First-principles data

[r2SCAN+rVV10] In2GaFeTe6 (P-6m2): magnetization M = 0.35 μB per atom
[PBEsol] α-Sn2P2O7 (P2_1/c), -0.5% (001) biaxial strain: cell volume per atom = 15.0 Å3/atom [measured: unstrained Sn2P2O7 (P-1): volume = 15.19 Å³/atom (293 K, diffraction)]
[PBE] ScGa2AlSe6 (R3): E_f = -0.80 eV per atom
[r2SCAN+rVV10] ordered GaSe0.5S0.5 (P3m1), -1.5% (0001) biaxial strain: calculated minimum direct band gap = 1.914 eV
[LAK] WSSe (R3m), fixed ReSSe cell: calculated VBM–CBM gap = 1.10 eV [measured: WSSe (R3m): optical gap = 1.77 eV (film, 1 layer, 295 K, micro-photoluminescence peak)]
[PET-MAD-S 1.6+D3(BJ) (machine-learned potential)] In5AlP6 (Pm), +1% (001) biaxial strain: ΔE vs. the undeformed cell = 2.160 meV/atom, mean in-plane stress σ_∥ (positive = tensile) = 1.398 GPa
[PET-OMat-S (machine-learned potential)] Rh2O3 (R-3c), +1% biaxial strain in the (0001) plane (remark: without LO-TO splitting): highest Γ-point phonon frequency = 585 cm^-1
[r²SCAN] TaSSe (P63mc), at 1 GPa: calculated VBM–CBM gap = 0.00 eV [measured: TaSSe (1T, P-3m1) at ambient pressure: band gap = 0 eV (a metal, no gap)]
[PBEsol] IrPdSi2 (Pmn2_1): electronic DOS in a window of about ±0.2 eV centered on the Fermi energy = 0.182 states/eV per atom
[r²SCAN] Ge3In2O6 (I4/mmm): cell volume per atom = 14.4 Å3/atom
[PBE] Cu2MnSnSe4 (Fmm2): electronic DOS in a window of about ±0.4 eV centered on the Fermi energy = 0.236 states/eV per atom, spin polarization P close to the Fermi level = 11.54 %, maximum local spin moment = 4.122 μB
[PBEsol] Sc2TiSiO7 (Cm): unit-cell parameter a = 6.402 Å, b lattice parameter = 8.669 Å, c lattice constant = 4.952 Å, volumetric mass density = 3.429 g cm⁻³, mean nearest-neighbour distance = 1.778 Å, lattice angle β of the conventional cell = 101.7 °
[PBE] Cs2TiWCl6 (P-3m1) (remark: doubtful: the gap is so narrow that the bands may be crossed or inverted): calculated VBM–CBM gap = 0.03 eV
[SevenNet-0 (machine-learned potential)] Co3Pd4Sn4 (P3m1): bulk modulus B = 129 GPa
[PET-OMAD-S+D3(BJ) (machine-learned potential)] ordered Cd0.5Zn0.5Se (R3m), under biaxial strain of +2% in the (0001) plane, other dimensions fixed (remark: without LO-TO splitting): highest Γ-point phonon frequency = 211 cm^-1
[r²SCAN] ScPb2TaO6 (C2/m): E_f = -2.63 eV per atom
[SevenNet-l3i5 (machine-learned potential)] Co2PtNiSi4 (Pm): cell volume per atom = 12.8 Å3/atom
[PBE0@PBE] Pb5Ge3O8 (Cm): calculated minimum direct band gap = 2.482 eV
[PBE] A-type Y2O3: unit-cell parameter a = 3.668 Å, c lattice constant = 5.897 Å, volumetric mass density = 5.457 g cm⁻³, mean nearest-neighbour distance = 2.279 Å, shortest Y–neighbor distance in the first coordination shell = 2.204 Å, longest center-to-vertex distance in the Y coordination polyhedron = 2.580 Å [measured: Y2O3 (bcc, Ia-3): density = 5.03 g/cm³]
[MACE-MPA-0 (machine-learned potential)] phenacite-type Ge3N4 (remark: without LO-TO splitting): highest Γ-point phonon frequency = 810 cm^-1 [measured: Ge3N4 (Fd-3m): highest zone-centre phonon = 856 cm⁻¹ (powder, Raman spectroscopy)]
[AM05] Ga3N2As (I-4m2), -3% (100) biaxial strain: calculated VBM–CBM gap = 0.00 eV
[vdW-DF-cx] LiCr3O8 (Pnnm) (remark: not the ground state; doubtful: it includes the strain energy of another functional's geometry): E_f = -2.14 eV per atom
[PBE] t-HfO2, under biaxial strain of +1.5% in the (001) plane, other dimensions fixed (remark: without LO-TO splitting): highest Γ-point phonon frequency = 625 cm^-1 [measured: unstrained HfO2 (monoclinic, P21/c): highest zone-centre phonon = 774 cm⁻¹ (highest Raman-active mode, Raman spectroscopy)]
[revPBE] AgCuIn4 (I422): calculated VBM–CBM gap = 0.00 eV
[MACE-MPA-0 (machine-learned potential)] Nb6CoCu (Pm-3): E_f = 0.01 eV per atom
[PBEsol] ordered Ge1.5Si1.5N4 (C2), +2% (010) biaxial strain: CBM effective mass = 0.35 mₑ
[PBEsol] LuDyFe4 (F-43m), -2.4% (001) biaxial strain: volumetric mass density = 10.96 g cm⁻³, mean nearest-neighbour distance = 2.569 Å, shortest Dy–neighbor distance in the first coordination shell = 2.858 Å, longest center-to-vertex distance in the Dy coordination polyhedron = 3.024 Å, out-of-plane strain ε_⊥ for the (001) orientation = 2.712 %
[PBE+U] FeNi3Zn3O8 (R-3m): unit-cell parameter a = 6.044 Å, c lattice constant = 14.71 Å
[SevenNet-0+D3(BJ) (machine-learned potential)] BaSrZrSnO6 (F-43m): cell volume per atom = 14.4 Å3/atom
[HSE06] ordered Ga0.5Al0.5N (P3m1): calculated minimum direct band gap = 4.111 eV
[mBJ] Pb2SnHfO6 (P4/mmm): calculated VBM–CBM gap = 3.67 eV
[PBEsol] CoAl4 (I4/m), uniaxial strain ε = +0.8% along [001]: average strain perpendicular to the loading direction = -0.235 %